1. K2CdH4 (I4/mmm), on the lattice of K2MgH4: DFT (PBEsol) bulk modulus 32 GPa
2. sudovikovite (PtSe2): rev-vdW-DF2 lowest optical phonon at the zone centre (negative if imaginary) 158.9 cm⁻¹
3. TlInSe (C2/m), +1.5% biaxial strain in the (001) plane: PET-OMAD-S (machine-learned potential) volume 29.0 Å³/atom
4. rhombohedral Sc4RhCu2Sn (#166): r2SCAN meta-GGA formation energy -0.58 eV/atom
5. cubic antiperovskite Ca3GeO (Pm-3m): WC volume 20.4 Å³/atom [measured: volume 21.14 Å³/atom (diffraction)]
6. trigonal Co3Ti2Si (#164): r2SCAN meta-GGA formation energy -0.58 eV/atom
7. CsOsF6 (R-3m), +0.5% uniaxial strain along [1-100]: DFT (PBEsol) largest spin moment on one atom 2.074 μB
8. RuFe2ZnC (P4/mmm), at 5 GPa: DFT (PBEsol) lattice constant a 3.736 Å, lattice constant c 3.944 Å, density 8.752 g/cm³, mean distance to the nearest neighbour 2.044 Å, shortest distance from C to its first shell of neighbours 1.868 Å, longest distance from C to its first shell of neighbours 1.972 Å